Simulation summary

formula & space group & case & method & remark & magnetic moment [μB/atom] & observed \\
\hline
FeSeO$_4$ & Cmcm, no. 63 & - & DFT-PBEsol & not the ground state & 0.3 & - \\
Pt$_3$Fe$_{13}$ & P4/mmm, no. 123 & - & AM05 & - & 2.3 & - \\
Bi$_2$MnSe$_4$ & R$\bar{3}$m, no. 166 & - & DFT (LDA) & - & 0.7 & - \\
L10 FePd & - & - & DFT-PBE & - & 1.6 & FePd (alloy, Fm-3m): saturation moment per atom 1.685 μB (magnetic induction) \\
CoCl$_2$ & - & 2D form & RPBE & - & 1.0 & - \\
MnKRbF$_4$ & I4mm, no. 107 & +3% biaxial strain in the (100) plane, other dimensions held & DFT-PBE & - & 0.7 & - \\
PdFe$_3$ & Pm$\bar{3}$m, no. 221 & - & DFT (LDA) & not the ground state; doubtful: the cells may be in different spin or electronic states, so their differences needn't come from the stated change & 1.2 & - \\
Sn$_2$Cu$_3$Co$_3$ & R$\bar{3}$m, no. 166 & - & DFT-PBEsol & - & 0.5 & - \\
AlCr$_2$VO$_6$ & R3, no. 146 & +2% biaxial strain in the (0001) plane & r2SCAN+rVV10 & not the ground state & 0.8 & - \\
GaTi$_3$ & Fm$\bar{3}$m, no. 225 & - & DFT-PBEsol & - & 0.3 & - \\
PrBa$_2$SbO$_6$ & Fm$\bar{3}$m, no. 225 & +1.6% biaxial strain in the (110) plane & DFT-PBEsol & - & 0.2 & - \\
CuCrSiO4 & Pnma & - & PBE+U & - & 0.4 & - \\
Mn$_3$LiNaO$_6$ & C2, no. 5 & - & DFT-PBEsol & - & 0.5 & - \\
Mn2SbPb & P-6m2 & +2% biaxial strain in the (0001) plane & DFT-PBE & - & 1.6 & - \\
FeAl & Pm-3m & -1% uniaxial strain along [001] & RPBE & - & 0.4 & - \\
Ni$_2$GeO$_4$ & Fd$\bar{3}$m, no. 227 & +1.5% biaxial strain in the (001) plane, other dimensions held & PBEsol0 & - & 0.6 & - \\
VHf2S3Se3 & P3m1 & - & PBE+D3(BJ) & doubtful & 0.1 & - \\
MnCoPd3Ni3 & P-4m2 & +2% uniaxial strain along [001] & DFT-PBEsol & - & 1.1 & - \\
alpha-VSr$_2$O$_4$ & - & -0.75% biaxial strain in the (110) plane & DFT-PBEsol & - & 0.1 & - \\
Ca2TiMnO6 & P4/mmm & at 8 GPa & DFT (LDA) & not the ground state & 0.3 & - \\
NiRu$_5$Ta$_2$Ti$_2$ & P4mm, no. 99 & - & DFT (LDA) & doubtful: the smearing may have much effect on the result & 0.0 & - \\
GaNi$_4$Nb$_9$ & I4/mcm, no. 140 & - & DFT-PBE & - & 0.0 & - \\
Fe$_8$WHf$_3$ & P3m1, no. 156 & - & DFT-PBEsol & - & 0.9 & - \\
VMnN$_2$Br$_2$ & P$\bar{6}$m2, no. 187 & +1.5% biaxial strain in the (0001) plane & rev-vdW-DF2 & - & 0.9 & - \\